Computed values

Q: What does PBE give for wurtzite ZnSe?
A: The volume is 23.5 Å³ per atom.
Measurements on ZnSe (P63mc) find a volume of 22.39 Å³/atom (diffraction).

Task: estimate the PBE+D3(BJ) result for 1T-SnS2 ((0001) plane strained biaxially by -0.5%).
Answer: bulk modulus 37 GPa
In the lab, unstrained SnS2 (P-3m1) shows a bulk modulus of 27.9 GPa.

Q: What does PBEsol give for ScInN2 (space group R3m)?
A: The bulk modulus is 142 GPa.

Q: What does r2SCAN give for ordered Si0.5Ge0.25Sn0.25 (space group P-4m2, No. 115) ((001) plane strained biaxially by -1.5%)?
A: The volume is 23.7 Å³ per atom.

Task: estimate the rev-vdW-DF2 result for antiperovskite Sc3InB.
Answer: density of states within about 0.2 eV of the Fermi level 0.946 states/eV per atom

Q: What does PET-OMAD-S+D3(BJ) (machine-learned potential) give for Cd2ZnTe3 (space group I-4m2, No. 119)?
A: The mean lattice thermal conductivity at 300 K is 4.128 W/(m K), the lattice thermal conductivity across the c axis at 300 K is 4.532 W/(m K) and the mean lattice thermal conductivity at 300 K with a single isotope of each element is 4.204 W/(m K).

Q: What does PBEsol give for ordered Hg0.5Zn0.5S (space group R3m, No. 160)?
A: The elastic constant C33 is 121.2 GPa, the elastic constant C44 is 20.54 GPa, the Poisson's ratio (Hill average) is 0.349, the longitudinal speed of sound in a polycrystal is 3.954 km/s, the transverse speed of sound in a polycrystal is 1.905 km/s and the elastic Debye temperature is 226.8 K.

Task: estimate the PBEsol result for elpasolite Cs2NaYF6.
Answer: volume 18.2 Å³ per atom

Q: What does PBEsol give for BaMg2Sb2 (space group P-3m1, No. 164) ((0001) plane strained biaxially by -1.6%)?
A: The calculated band gap is 0.77 eV.

Task: estimate the WC result for K2PdBr4 (space group P4/mmm, No. 123) (uniaxially strained by +1% along [001]).
Answer: volume 33.7 Å³ per atom
Measurements on unstrained K2PdBr4 (P4/mmm) find a volume of 33.79 Å³/atom (diffraction).

Task: estimate the PET-OMAD-S (machine-learned potential) result for Ga2AlAs3 (space group I-4m2, No. 119).
Answer: elastic Debye temperature 324.4 K

Q: What does r2SCAN give for AgAl4 (space group I4/mmm, No. 139) (keeping the CuAl4 lattice)?
A: The density of states within about 0.2 eV of the Fermi level is 0.287 states/eV per atom, the Drude plasma energy (mean over directions) is 8.805 eV, the Drude plasma energy (in the basal plane) is 9.582 eV, the resistivity times mean free path, ρλ (mean over directions) is 7.931 10⁻¹⁶ Ω m² and the resistivity times mean free path, ρλ (in the basal plane) is 6.902 10⁻¹⁶ Ω m².

Q: What does LDA give for 3C-SiC?
A: The calculated band gap is 1.30 eV.
Experiment gives SiC (F-43m) a band gap of 2.2 eV (3C, 298 K).

Task: estimate the AM05 result for half-Heusler TiCoSb (at 4 gigapascals) (remark: doubtful: the differences between the cells may be largely numerical noise or rounding).
Answer: lowest optical phonon at the zone centre (negative if imaginary) 252.8 cm⁻¹

Task: estimate the LDA (VWN) result for BaAlGeH (space group P3m1, No. 156) ((0001) plane strained biaxially by +1%) (remark: doubtful).
Answer: hole mass (harmonic mean over directions) 0.599 m_e

Q: What does r2SCAN give for WCo2Al (space group P4/mmm, No. 123)?
A: The calculated band gap is 0.00 eV.

Q: What does PBE+D3(BJ) give for CaCd2As2 (space group P-3m1)?
A: The volume is 23.7 Å³ per atom.
In experiments on it, the volume is 23.99 Å³/atom (diffraction).

Task: estimate the PBEsol result for Co2RhAl3 (space group P-3m1, No. 164).
Answer: transverse speed of sound in a polycrystal 4.046 km/s and elastic Debye temperature 585.8 K

Q: What does PBEsol give for NaInS2 (space group R-3m, No. 166)?
A: The hole mass (harmonic mean over directions) is 0.747 m_e, the shear modulus (Hill average) is 30.87 GPa, the Young's modulus (Hill average) is 77.10 GPa, the elastic constant C11 is 108.1 GPa and the elastic constant C12 is 36.60 GPa.

Q: What does r2SCAN give for fluorite-type ScH2 (space group Fm-3m, No. 225)?
A: The electron-phonon coupling constant λ is 0.320 and the electrons' mean free path at 300 K is 8.567 nm.

Q: What does rev-vdW-DF2 give for Pt?
A: The volume is 15.5 Å³ per atom.
When Pt (Fm-3m) is measured, the volume is 15.08 Å³/atom (diffraction).

Q: What does revTPSS give for rocksalt TaC (at 4 gigapascals)?
A: The density of states within about 0.2 eV of the Fermi level is 0.303 states/eV per atom and the mean Fermi velocity is 9.943 10⁵ m/s.

Q: What does PBEsol give for SrMgGe (space group P-6m2)?
A: The bulk modulus is 36 GPa.

Q: What does PBE give for CaO (uniaxially strained by +0.8% along [111])?
A: The mean electron effective mass is 0.59 electron masses.
Experiment gives unstrained CaO (phase not stated) an electron mass of 0.68 m_e (700 to 800 K, polaron, Hall mobility).

Task: estimate the PW91 result for NbCoCuAl (space group P4mm, No. 99).
Answer: density of states within about 0.2 eV of the Fermi level 0.622 states/eV per atom, mean Fermi velocity 3.607 10⁵ m/s, Drude plasma energy (mean over directions) 4.684 eV, Drude plasma energy (in the basal plane) 5.308 eV, Drude plasma energy (along c) 3.078 eV and resistivity times mean free path, ρλ (mean over directions) 11.36 10⁻¹⁶ Ω m²

Q: What does PBEsol give for K2NiF4-type Sr2TiO4 (-3% (001) biaxial strain, out-of-plane dimension fixed)?
A: The calculated smallest direct gap is 2.223 eV.

Q: What does PBEsol give for cotunnite-type BaBr2?
A: The volume is 32.9 Å³ per atom.
Experimentally, it has a volume of 33.90 Å³/atom (diffraction).

Q: What does optB88-vdW give for TaNbMo2 (space group P2/m)?
A: The formation energy is -0.10 eV per atom.

Q: What does HSE06@PBE give for xenotime YPO4?
A: The calculated band gap is 8.09 eV.
Measurements on it find an optical gap of 8.55 eV (powder, 7 K, exciton peak in VUV luminescence excitation spectrum).

Task: estimate the PBEsol result for beta-cristobalite SiO2 (space group I-42d, No. 122).
Answer: volume 15.1 Å³ per atom
Experimentally, SiO2 (P3221) has a volume of 12.58 Å³/atom (298 K, diffraction).

Q: What does HSE06@PBE give for ordered Ga0.5Al0.5N (space group P4/mmm, No. 123) ((001) plane strained biaxially by -2.4%)?
A: The calculated band gap is 2.37 eV.

Task: estimate the AM05 result for wurtzite ZnO (space group P63mc).
Answer: calculated smallest direct gap 0.797 eV
Experiment gives ZnO (P63mc) a band gap of 3.37 eV (wurtzite, bulk).